First-principles data

Within HSE06, B2 CoAl (+2% biaxial strain parallel to (111)) is found to have a V/N of 11.4 Å³ per atom.
AuC2N3 (Cmcm) was studied in HSE06+D3, where its V/N equals 15.2 Å³ per atom.
hexagonal ZrTe (P-6m2, #187) (+0.8% biaxial strain parallel to (10-10)) was studied in r²SCAN, where its V/N equals 24.5 Å³ per atom. In experiments on unstrained ZrTe (P-6m2), the volume is 23.68 Å³/atom (diffraction).
Within SCAN, cubic ZrIrCuIn (F-43m, #216) is found to have a V/N of 16.6 Å³ per atom.
cubic Li$_{2}$MgZn (Fm-3m, #225) was studied in r²SCAN, where its V/N equals 16.6 Å³ per atom.
cubic Cu$_{3}$AsSe$_{4}$ (P-43m, #215) was studied in HSE06, where its V/N equals 21.6 Å³ per atom.
Within GFN1-xTB (tight binding), tetragonal Al$_{4}$P$_{3}$As (P-4m2, #115) (+1% biaxial strain parallel to (001)) is found to have a V/N of 21.7 Å³ per atom.
Ga2TaAsO8 (Cmmm) (-3.6% biaxial strain in the (010) plane) was studied in PBEsol, where its V/N equals 9.8 Å³ per atom.
Within HSE06+D3(BJ), Sn2Pt2S6TeSe (Cm) is found to have a V/N of 21.0 Å³ per atom.
moissanite-6H (SiC) was studied in r²SCAN, where its V/N equals 10.3 Å³ per atom. Experiment gives it a volume of 10.36 Å³/atom (6-layer polytype, diffraction).
Within r2SCAN+rVV10, rhombohedral Ni$_{3}$Cu$_{2}$ (R-3m, #166) (8 GPa) is found to have a V/N of 10.3 Å³ per atom.
rhombohedral Cd$_{3}$HgTe$_{4}$ (R3m, #160) (2 GPa) was studied in r²SCAN, where its V/N equals 33.8 Å³ per atom.